First-principles data

vdW-DF3-opt2 run on Heusler InTiPd2 finished: formation energy = -0.58 eV/atom
LDA run on BiTeCl (P6_3mc, no. 186) finished: formation energy = -0.65 eV/atom [expt.: formation enthalpy = -165.2 kJ/mol (298 K, from decomposition vapour pressure data)]
r2SCAN run on Bi2Cs3Br9 perovskite finished: formation energy = -1.43 eV/atom
HSE06+D3 run on Ni2VGa (Fm-3m) finished: formation energy = -0.38 eV/atom
r2SCAN, corrected for spin-orbit coupling run on tetragonal CsAuBr3 perovskite (I4/mmm) finished: formation energy = -1.04 eV/atom
PBE run on HgBaS2 (Pmc2_1, no. 26) finished: formation energy = -1.19 eV/atom
SCAN run on SnCs2P2Se6 (P2_1/c, no. 14) finished: formation energy = -0.69 eV/atom
PBEsol run on anglesite (PbSO4) finished: formation energy = -1.52 eV/atom [expt.: formation enthalpy = -919.94 kJ/mol (anglesite, 298 K)]
HSEsol run on alpha-Zn2BaAs2 finished: formation energy = -0.83 eV/atom
PBE run on A15 Nb3Sn (Pm-3n) finished: formation energy = -0.17 eV/atom [expt.: NbSn0.3333 (alloy, Pm-3n): formation enthalpy = -21.59 kJ/mol, or -0.1678 eV/atom (298 K, Knudsen effusion mass spectrometry at high temperature)]
r2SCAN run on LaOBr (P4/nmm, no. 129) finished: formation energy = -3.31 eV/atom
revPBE+D3 run on half-Heusler SnNiHf finished: formation energy = -0.63 eV/atom
PET-MAD (a learned potential that was trained on r2SCAN), at its own relaxed structure and not DFT's run on rutile SnO2 (P42/mnm) finished: formation energy = -1.86 eV/atom [expt.: formation enthalpy = -577.6 kJ/mol, or -1.995 eV/atom (298 K)]
PBE0 run on orthorhombic GaLiSe2 finished: formation energy = -1.06 eV/atom
rev-vdW-DF2 run on covellite CuS (P63/mmc) finished: formation energy = -0.24 eV/atom [expt.: formation enthalpy = -53.1 kJ/mol, or -0.275 eV/atom (298 K)]
LDA run on L12 AlNi3 finished: formation energy = -0.47 eV/atom [expt.: formation enthalpy = -150.8 kJ/mol (α')]